Calculated properties

Br4CaCs2I2Sr [I4/mmm], on the lattice of Cs2SrMnI2Br4 by optB88-vdW+U+SOC → computed direct gap Eg,dir 3.944 eV
LaTiTaO6 (lanthanum titanium tantalum oxide) [P-31c], +1% biaxial strain in the (0001) plane, other dimensions held by PBEsol → computed direct gap Eg,dir 3.531 eV
MgIn2SnAs4 [I-42m], +0.5% biaxial strain in the (001) plane by GW (G₀W₀@HSE06) → computed direct gap Eg,dir 0.985 eV
MgZnO2 [R3m], at 2 GPa by MGGAC → computed direct gap Eg,dir 2.398 eV [measured: MgZnO2 (alloy, P63mc): band gap 4.5 eV (film)]
15R-zinc monosulfide, +3.6% uniaxial strain along [11-20] by PBEsol+U → computed direct gap Eg,dir 2.391 eV [measured: unstrained ZnS (zincblende, F-43m): band gap 3.68 eV (300 K)]
As2BeMgP2Sn2 [P1], +3% biaxial strain in the (001) plane by PBEsol → computed direct gap Eg,dir 0.576 eV
Ge3SiSn [Imm2] by r2SCAN (remark: doubtful: the gap is so narrow that the bands may be crossed or inverted) → computed direct gap Eg,dir 0.081 eV
LiInS [Cmcm] by HISS → computed direct gap Eg,dir 0.859 eV, directionally averaged hole effective mass (harmonic mean) 0.166 m_e
RbNaAg2Se2 [P-3m1], on the lattice of KNaAg2Se2 by SCAN → computed direct gap Eg,dir 0.408 eV
GaPSSe3 [P1] by HSE06 → computed direct gap Eg,dir 3.012 eV, directionally averaged hole effective mass (harmonic mean) 0.747 m_e, Hill-averaged shear modulus GH 14.94 GPa, aggregate Young's modulus Y (VRH) 36.09 GPa, νH 0.208, longitudinal wave speed cL in a polycrystal 3.223 km/s
Ga2O3 [Pbcn], +2% biaxial strain in the (100) plane, other dimensions held by DD-r2SCANH → computed direct gap Eg,dir 4.977 eV [measured: unstrained Ga2O3 (β, C2/m): smallest direct gap 4.9 eV (ARPES)]
cubic BAs [F-43m], +3.38% shear strain between [110] and [001] by r2SCAN0 → computed direct gap Eg,dir 4.372 eV [measured: unstrained BAs (zinc blende, F-43m): smallest direct gap 4.12 eV (300 K, spectroscopic ellipsometry)]